DFT results

[r2SCAN+D3(BJ)] LiH3O2 (C2/m), neutral H vacancy (site 1 of 2), 48-atom cell (remark: doubtful: two programs disagree under rVV10): maximum spin magnetic moment on a single atom = 0.306 μB
[GGA-PBEsol] ZnN2H4Te (P21), neutral H vacancy (site 4 of 4), 32-atom cell (remark: doubtful: differences from other cells or methods may come from unequal k-meshes, smearings or other settings): maximum spin magnetic moment on a single atom = 0.235 μB
[HSEsol] LuCoH3 (Cmcm), (100) surface, 3.5 Å film: maximum spin magnetic moment on a single atom = 1.084 μB
[rVV10] monoclinic CuB₂C₈N₈ (C2/m, no. 12), isolated sheet, layer number N = 1: maximum spin magnetic moment on a single atom = 0.702 μB
[WC] monoclinic HCrO₂ (Cc, no. 9): maximum spin magnetic moment on a single atom = 2.701 μB
[r2SCAN+rVV10] monoclinic MnGeCl₄ (C2/m, no. 12): maximum spin magnetic moment on a single atom = 4.564 μB
[r2SCAN+rVV10] 3R beta-CuCNS, Sn at the Cu position, substitution level 1/8 (remark: doubtful: differences from other cells or methods may come from unequal k-meshes, smearings or other settings): maximum spin magnetic moment on a single atom = 0.115 μB
[GGA-PBEsol] tetragonal K₂FeGeTe₄ (I4̄2m, no. 121): maximum spin magnetic moment on a single atom = 3.240 μB
[DFT-LDA] orthorhombic FePO₄ (C222₁, no. 20) (remark: not the ground state): maximum spin magnetic moment on a single atom = 4.074 μB; vs experiment: FePO4 (Pnma): ordered moment 4.15 μB (for Fe, at 2 K, by neutron diffraction, on a powder)
[GGA-PBEsol] Ti4AlN3 (P63/mmc), Cr substituting for Al, 12.5% Cr: maximum spin magnetic moment on a single atom = 3.030 μB
[r²SCAN] rhombohedral Mn₃WO₆ (R3̄, no. 148) (remark: not the ground state): maximum spin magnetic moment on a single atom = 4.266 μB; vs experiment: Mn3WO6 (Ni3TeO6-type, R3): ordered moment 4.2 μB (for Mn, 5 K, neutron powder diffraction)
[HSE] o-LuFeO₃, (100) slab, 11.0 Å thin film: maximum spin magnetic moment on a single atom = 4.167 μB
[r2SCAN+rVV10] Y2MnSe4 (I41/amd): maximum spin magnetic moment on a single atom = 4.478 μB
[DFT-LDA] SnSiGe2 (Pmm2), neutral Ge vacancy (site 3 of 6), 32-atom cell: maximum spin magnetic moment on a single atom = 0.000 μB
[r²SCAN] orthorhombic Mg₂Cr₂Fe₄B₇C (Fmm2, no. 42), intermediate defect pair: maximum spin magnetic moment on a single atom = 1.694 μB
[GGA-PBEsol] MoGe11N16 (P2/m) (remark: doubtful: the moment doesn't fit the electron count, so bands are partly filled on this k-mesh): maximum spin magnetic moment on a single atom = 0.985 μB